DFT results

KZn₄Sb₃O₁₂ (R3) by r2SCAN meta-GGA -> V/N 13 Å³/atom [observed: volume = 12.44 Å³/atom (293 K, diffraction)]
Th₃PaO₈ (R3̄m) by HSE06 hybrid DFT -> V/N 14 Å³/atom
Sr2NiIrO6 (C2/m) by r²SCAN+U -> V/N 12 Å³/atom
LiMoF₄ (Pbcn) by r²SCAN+U -> V/N 12 Å³/atom
CsAg2Bi (I41/amd) by r²SCAN+rVV10 -> V/N 39 Å³/atom
Na₄SiO₄ (P4̄2₁c) by DFT (PBE) -> V/N 13 Å³/atom [observed: Na4SiO4 (P-1): volume = 12.71 Å³/atom (diffraction)]
CsZn₂AlTe₄ (Ama2) by r2SCAN meta-GGA -> V/N 36 Å³/atom
PbCu₂O₄ (I4₁/a) by r2SCAN meta-GGA -> V/N 11 Å³/atom